{"compound": "V2CrH6", "space_group": "Immm", "method": "DFT (PBEsol)", "density [g/cm3]": 4.99, "energy above the convex hull of competing phases [meV/atom]": 12, "N(E_F) [per eV per atom]": 0.43}
{"compound": "Cr3TiTe6", "space_group": "P-31m", "method": "r2SCAN with spin-orbit coupling in second variation", "orbital contribution μ_L to the moment of the most magnetic atom in r²SCAN [μ_B]": 0.042}
{"compound": "NaRuO3", "space_group": "R-3", "method": "HSE06 hybrid DFT", "ΔE_f [eV/atom]": -1.2}
{"compound": "NaSrBiO4", "space_group": "P4122", "method": "HSE06 hybrid DFT", "atomic volume [Å³ per atom]": 17}
{"compound": "TiMnSi2", "space_group": "Cmmm", "system": "no spin", "method": "r2SCAN meta-GGA", "ΔE_f [eV/atom]": -0.5}
{"compound": "Y2Ti2O7", "space_group": "P21", "method": "r2SCAN meta-GGA", "net magnetization [Bohr magnetons per atom]": 0.0}
{"compound": "Cs2BaTiSe5", "space_group": "Pnma", "method": "rev-vdW-DF2", "atomic volume [Å³ per atom]": 38}
{"compound": "NbMnAuSnSi", "space_group": "C2/m", "method": "r2SCAN meta-GGA", "atomic volume [Å³ per atom]": 18}
{"compound": "Sr4CuO5", "space_group": "Immm", "method": "HSE06 hybrid DFT", "net magnetization [Bohr magnetons per atom]": 0.0}
{"compound": "Li2O", "space_group": "Fddd", "method": "r2SCAN meta-GGA", "atomic volume [Å³ per atom]": 8, "measured": "Li2O (Fm-3m): volume = 8.23 Å³/atom (diffraction)"}
{"compound": "nickeline (NiAs)", "space_group": "P63/mmc", "method": "r2SCAN meta-GGA", "bulk elastic modulus [GPa]": 149}
{"compound": "Fe3ScO6", "space_group": "C2/c", "method": "HSE06 hybrid DFT", "calculated E_g [eV]": 3.1}
{"compound": "ScHf3N5", "space_group": "Cm", "system": "non-spin-polarized", "method": "r2SCAN meta-GGA", "atomic volume [Å³ per atom]": 13}
{"compound": "PtAgC", "space_group": "C2/m", "method": "r2SCAN meta-GGA", "net magnetization [Bohr magnetons per atom]": 0.0}
{"compound": "LaAlO3", "space_group": "P-1", "method": "r2SCAN meta-GGA", "ΔE_f [eV/atom]": -3.5, "measured": "LaAlO3 (perovskite, R-3c): formation enthalpy = -1801.6 kJ/mol (298 K)"}
{"compound": "LuAl3O6", "space_group": "Pna21", "method": "r2SCAN meta-GGA", "ΔE_f [eV/atom]": -3.4}